Computed values

wolframite-type gallium orthotantalate by HSE06 -> calculated direct band gap 5.412 eV
C12H10Cl2CdN2O4 (P-1) by HSE06+D3(BJ) -> calculated direct band gap 3.893 eV
orthorhombic InAl₃NAs₃ (Pmm2) by evGW0@r²SCAN -> calculated direct band gap 1.149 eV
C8H4N2S2 (P21/c), at 2 GPa by DD-r²SCANH -> calculated direct band gap 4.526 eV
orthorhombic GaB₃N₂As₂ (Pmm2) by GW (G0W0@r²SCAN) -> calculated direct band gap 0.483 eV
monoclinic Ag₃HfF₇ (Cm), under uniaxial strain of +1.2% in the [100] direction by PBEsol -> calculated direct band gap 1.423 eV
trigonal K₂AgF₃ (P-3m1) by HSE06 -> calculated direct band gap 4.107 eV
double perovskite strontium yttrium tantalate, under 8 GPa by mBEEF -> calculated direct band gap 4.519 eV; vs experiment: Sr2YTaO6 (P21/c) at ambient pressure: optical gap 4.7 eV (at room temperature, from the onset of optical absorption)
CdAl2SnO6 (P-3m1), +1% biaxial strain in the (0001) plane by HSE06 -> calculated direct band gap 0.315 eV
tetragonal NaNbWO₆ (P-42₁m), (001) biaxial strain, ε = +1% by evGW0@r²SCAN -> calculated direct band gap 4.178 eV
monoclinic K₂AuCuSe₂ (C2/m), (010) biaxial strain, ε = -0.75% by HSE06 -> calculated direct band gap 2.403 eV, energy difference ΔE with respect to the unstrained lattice 0.777 meV/atom, average in-plane stress (tensile positive) -0.422 GPa
C5H10N2Te2 (C2/c) by LDA -> calculated direct band gap 1.413 eV
1T-titanium disulphide (P-3m1), under uniaxial strain of -2% in the [0001] direction by HSE06+D3(BJ) -> calculated direct band gap 1.123 eV
orthorhombic Mg₂Zn₃S₅ (Imm2) by GW (G0W0@r²SCAN) -> calculated direct band gap 4.029 eV
Mg2Zn3O5 (Imm2) by revTPSS -> calculated direct band gap 1.550 eV; vs experiment: Zn0.6Mg0.4O (alloy, wurtzite, P63mc): optical gap 4.35 eV (film, 298 K, direct-gap plot, excitonic edge, barrier layer, optical transmittance)
monoclinic Sr₃MoS₆ (C2/m) by HSE06 -> calculated direct band gap 0.711 eV